DFT results

HSE06 hybrid DFT run on ScLuO3 [P-6m2, hexagonal] finished: calculated bandgap energy = 3.28 eV
PET-OMat-S (machine-learned potential) run on ordered GaP0.8Sb0.2 [I-4m2, tetragonal] finished: stiffness matrix element C44 = 51.60 GPa, Hill-averaged Poisson ratio = 0.245, empirically estimated Vickers hardness = 6.138 GPa, longitudinal sound velocity vl (polycrystalline) = 5.244 km/s, transverse elastic wave velocity in the polycrystal = 3.046 km/s, ΘD (elastic) = 356.3 K
r2SCAN meta-GGA run on BaSr2CaPd [P4/mmm] finished: lattice constant a = 6.115 Å, c-axis lattice parameter = 5.866 Å, calculated density = 3.475 g/cm3, mean distance to the closest neighbouring atom = 3.244 Å
PBEsol+SOC run on CoNi3 [R-3m], +2.4% biaxial strain in the (0001) plane finished: electronic density of states near the Fermi level (within about 0.2 eV) = 1.354 states/eV per atom, highest spin magnetic moment among all atomic sites = 1.711 Bohr magnetons, largest single-atom μ_orb (magnitude) = 0.081 Bohr magnetons [measured: unstrained CoNi3 (Fm-3m): ordered moment = 1.9 μB (for Co, neutron diffraction)]
r2SCAN meta-GGA run on BaRh2GeAs [I4mm, tetragonal], biaxial ε∥ = -1.5%, (001) plane finished: volume = 21.3 Å³ per atom
optB88-vdW run on Hf2TiSe6 [R-3, rhombohedral] (remark: doubtful: it includes the strain energy of another functional's geometry) finished: formation enthalpy = -1.36 eV per atom
DFT (PBEsol) run on gallium sesquioxide [Pbcn, orthorhombic], biaxial ε∥ = +1%, (010) plane finished: volume = 9.6 Å³ per atom [measured: unstrained Ga2O3 (C2/m): volume = 10.44 Å³/atom (273 K, diffraction)]
rVV10 run on Li2TeIBr5 [Cm] (remark: doubtful) finished: electron effective mass = 0.45 m₀